Formula  Space group  Case  Functional  Average volume per atom [Å³ per atom]  measured
Ti  P6/mmm  -0.75% uniaxial strain along [0001]  r²SCAN  17  unstrained Ti (P63/mmc): volume = 17.66 Å³/atom (diffraction)